Calculated properties

- MnFe2Si (Fm-3m), -1.5% biaxial strain in the (001) plane: LDA volume 10.2 A^3/atom; vs measured: unstrained MnFe2Si (Fm-3m): volume = 10.92 Å³/atom (diffraction)
- Cu2HgTiSe2Te2 (C2, no. 5): MACE-MPA-0 (machine-learned potential) volume 27.1 A^3/atom
- CO2 (R-3m, no. 166): LDA volume 11.7 A^3/atom; vs measured: CO2 (Pa-3): volume = 14.82 Å³/atom (150 K, diffraction)
- NbNi3 (P63/mmc, no. 194): r²SCAN volume 12.0 A^3/atom; vs measured: NbNi3 (Pmmn): volume = 12.44 Å³/atom (diffraction)
- ordered InAs0.5Sb0.5 (Pmn21, no. 31): PBEsol volume 31.0 A^3/atom
- Hf3AlN (Cmcm, no. 63): HSE06 volume 16.7 A^3/atom
- RaO (P63/mmc, no. 194): PET-MAD-S 1.6 (machine-learned potential) volume 22.6 A^3/atom
- NaSbS2 (C2/m, no. 12), (001) biaxial strain, ε = +3%: r²SCAN volume 24.4 A^3/atom; vs measured: unstrained NaSbS2 (P-1): volume = 23.95 Å³/atom (diffraction)
- CSe2 (P42/mnm, no. 136), pressure: 0.5 GPa: r²SCAN+D3(BJ) volume 28.5 A^3/atom
- HfS2 (P63/mmc, no. 194): r²SCAN+rVV10 volume 22.2 A^3/atom
- CrRh2Ni9 (P4/mmm, no. 123): SevenNet-l3i5 (machine-learned potential) volume 11.5 A^3/atom
- TaRh2Al5 (I4/mmm), at 6 GPa: PBEsol volume 14.1 A^3/atom